We ran HSE on TiRhAs (space group No. 216) and found that its volume per atom is 16.5 Å³/atom. Experiment gives TiRhAs (Pnma) a volume of 14.88 Å³/atom (diffraction).
We ran HSE on BaCuF$_4$ (space group No. 127) and found that its lowest optical phonon frequency at Γ (imaginary shown as negative) is 37.11 cm-1.
We ran N12 on Cd$_3$Hg$_2$S$_4$Te (space group No. 44) and found that its lowest optical phonon frequency at Γ (imaginary shown as negative) is 27.09 cm-1.
We ran optB88-vdW on nickel diantimonide (space group No. 225) and found that its c$_{44}$ is 6.31 GPa, its Poisson's ratio (Voigt–Reuss–Hill average) is 0.407, its polycrystalline longitudinal elastic wave velocity v$_l$ is 3.748 km s⁻¹, its polycrystalline transverse sound velocity is 1.483 km s⁻¹ and its elastic Debye temperature θ$_D$ is 178.1 K.
When Ti$_5$Pb (space group No. 65) is calculated with GGA-PBEsol, the ρ$_{calc}$ is 6.996 g/cm3, the average nearest-neighbor distance is 2.830 angstrom, the lattice parameter a is 4.051 angstrom, the lattice parameter b is 13.05 angstrom, the unit-cell parameter c is 4.009 angstrom and the average distance from the Ti site to its first coordination shell is 2.979 angstrom.
We ran MACE-MPA-0 (machine-learned potential) on SrLaPt2Ga2 (space group P-3m1) and found that its lowest optical phonon frequency at Γ (imaginary shown as negative) is 52.48 cm-1.
When CsCl-type iron monosilicide is calculated with r²SCAN, the volume per atom is 10.1 Å³/atom.
We ran LDA on Ca3AlO (space group Pm-3m) (+0.5% uniaxial strain along [110]) (remark: doubtful: the k-mesh, or the interpolation on it, may be too coarse) and found that its volume per atom is 21.5 Å³/atom.
We ran GGA-PBEsol on CsC2N2Br (space group R-3m) and found that its volume per atom is 33.2 Å³/atom.
When zinc-blende gallium antimonide is calculated with HSE, the theoretical bandgap is 0.80 eV. As measured, it has a band gap of 0.68 eV (300 K).
When Ca3Al2Te6 (space group R3) (-3% biaxial strain in the (0001) plane) is calculated with GGA-PBEsol (remark: without LO-TO splitting), the highest Γ-point phonon frequency is 336 cm-1.
We ran B1WC on SrY2Se4 (space group Fd-3m) and found that its theoretical E$_g$^dir is 3.199 eV.
We ran mBEEF on TaN (space group Pm-3m) and found that its DOS near E$_F$ (about ±0.2 eV) is 0.694 states/eV per atom.
We ran r²SCAN on CrCo$_2$Al (space group No. 225) (remark: without LO-TO splitting) and found that its highest Γ-point phonon frequency is 362 cm-1.
We ran GGA-PBEsol on LiZn$_2$GaO$_4$ (space group No. 121) (remark: without LO-TO splitting) and found that its highest Γ-point phonon frequency is 631 cm-1.
We ran HSE on SrRuTeO$_6$ (space group No. 149) and found that its enthalpy of formation is -1.60 eV atom⁻¹.
When Pt3Zn (space group I4/mmm) is calculated with PET-OMat-S (machine-learned potential), the enthalpy of formation is -0.27 eV atom⁻¹.
We ran SG4 on BaCa$_3$Se$_4$ (space group No. 123) and found that its B$_0$ is 47 GPa.
We ran GGA-PBEsol on Ga$_3$AlN$_2$P$_2$ (space group No. 8) (+1.5% uniaxial strain along [010], other dimensions held) and found that its theoretical E$_g$^dir is 0.282 eV.
We ran r²SCAN on Cu$_6$SnWSe$_4$S$_4$ (space group No. 44) (+1.6% biaxial strain in the (010) plane) and found that its total energy per atom referenced to zero strain is 3.274 meV per atom and its average in-plane stress (tensile positive) is 1.543 GPa.
When CaBi2O6 (space group P-31m) (-0.5% biaxial strain in the (0001) plane) is calculated with BLYP+D3(BJ) (remark: doubtful: it relaxed to a cell whose proportions differ from the given one's by over 8%), the volume per atom is 15.2 Å³/atom.
When Hf$_2$Nb$_2$N$_3$ (space group No. 139) is calculated with optB86b-vdW, the DOS near E$_F$ (about ±0.2 eV) is 0.439 states/eV per atom.
We ran HSE on InGa$_2$B$_2$As$_5$ (space group No. 160) (at 6 GPa) and found that its volume per atom is 18.8 Å³/atom.
When Al$_4$NAs$_2$P (space group No. 160) is calculated with PET-OMat-S (machine-learned potential), the B$_0$ is 82 GPa.
We ran Stillinger-Weber (force field) on CdHgZn2Te4 (space group Cm) (+2% uniaxial strain along [100]) and found that its total energy per atom referenced to zero strain is 2.200 meV per atom and its uniaxial stress σ (positive in tension) is 1.174 GPa.
When TaNbMo$_8$ (space group No. 65) (+2% biaxial strain in the (001) plane) is calculated with r²SCAN, the maximum first-shell bond length around niobium is 2.846 angstrom and the lattice strain Δd/d$_0$ of the (001) planes is -1.915 %.
We ran HSE on BaPd (space group P63/mmc) and found that its volume per atom is 31.6 Å³/atom.
We ran r²SCAN on Cd$_6$HfO$_8$ (space group No. 225) and found that its theoretical bandgap is 0.74 eV.
We ran TASK on In$_4$As$_3$Sb (space group No. 160) and found that its theoretical bandgap is 0.00 eV.
We ran HLE17 on ScKTe$_2$ (space group No. 164) and found that its theoretical bandgap is 1.17 eV.
We ran DD-r2SCANH on Hf₂SrBaO₆ (space group #146) (at 10 GPa) and found that its theoretical bandgap is 7.38 eV.
When Ba$_3$Ca (space group No. 225) (on the lattice of Ba3Sr) is calculated with GGA-PBEsol, the electron-phonon mass enhancement parameter λ is 0.498 and the electronic MFP λ$_e$ (T = 300 K) is 3.577 nm.